First-principles data

With DFT-HSE06, we obtain for KTlCdSnTe$_4$(010) (I222, #23) (4.2 Å thick film) an electron affinity χ of 4.16 eV.

Calculations on neutral oxygen at an interstitial site in Sr$_4$Ga$_3$Ge (Pmm2, #25) (32-atom supercell, elemental reference states) with BEEF-vdW (remark: doubtful: it includes the strain energy of another functional's geometry) yield a formation enthalpy of -4.35 eV.

Calculations on a neutral tantalum monovacancy (site 1 of 2) in ordered Ta$_{0.5}$Nb$_{0.5}$C (P2/m, #10) (24-atom supercell, elemental reference states) with PET-OMat-S (machine-learned potential) yield a formation enthalpy of 4.19 eV.

With DFT-PBEsol, we obtain for neutral calcium on the palladium site in Ca$_3$Pd$_2$As$_4$ (C2/m, #12) (simulation box of 36 atoms) a near-Fermi-level density of states (DOS, window half-width ≈ 0.4 eV) of 0.279 states/eV per atom.

Calculations on Pd2Cu7 (P-31m) with DFT-r2SCAN yield a calculated bandgap energy of 0.00 eV.

Calculations on the (100) surface of LaZn4 (Cmcm) (12.5 Å film) with DFT-HSE06 yield a workfunction of 3.67 eV.

Calculations on a neutral Hf-on-Sc antisite in ScHf4In5 (P4/mmm) (40-atom cell) with r2SCAN+SOC yield a near-Fermi-level density of states (DOS, window half-width ≈ 0.4 eV) of 0.618 states/eV per atom.

With HISS, we obtain for the (100) surface of LaBS3 (P21/m) (10.0 Å film) an ionization energy of 6.71 eV.

With PET-OMat-S (machine-learned potential), we obtain for ZrTiV4N2 (Imma) an average volume per atom of 12.5 Å3/atom.

With SevenNet-0 (machine-learned potential), we obtain for silicon on the nitrogen site (site 1 of 4) in ordered Hf$_{0.5}$Ti$_{2.5}$N$_2$O$_3$ (Cm, #8) (site fraction 1/12) a substitution energy of 5.24 eV.

With DFT-HSE06, we obtain for a neutral bromine monovacancy (site 2 of 2) in Tl$_2$PdClBr$_3$ (Amm2, #38) (simulation box of 28 atoms) (remark: doubtful) a calculated largest energy gap near the Fermi level of 1.637 eV.

Calculations on a (110)-cut slab of MgF$_2$ (approximately 10 Å thick) with DFT (LDA) yield an electron affinity χ of 3.31 eV.

With DFT-r2SCAN, we obtain for ruthenium on the molybdenum site (site 2 of 2) in β′-MoO$_3$ (P2$_1$/c, #14) (site fraction 1/8) a substitution energy of 5.72 eV.

With DFT-r2SCAN, we obtain for YbAuIn (P$\bar{6}$2m, #189) a unit cell dimension a of 7.846 Å, a lattice constant c of 3.871 Å, a calculated density of 11.70 g/cm3, a ⟨d$_{NN}$⟩ of 2.936 Å and a minimum atomic pair distance r$_{min}$ of 2.838 Å. Measurements on YbAuIn (P-62m) find a = 7.708, c = 4.027 Å (diffraction).

Calculations on a (110)-cut slab of Ta$_3$Pt$_4$ (thickness ~7 Å, Nb replacing the outermost Ta atoms) with DFT-HSE06 yield a workfunction of 4.68 eV.

Calculations on Sc$_4$PS$_4$ (I4/m, #87) with DFT (LDA) yield a near-Fermi-level density of states (DOS, window half-width ≈ 0.2 eV) of 0.286 states/eV per atom.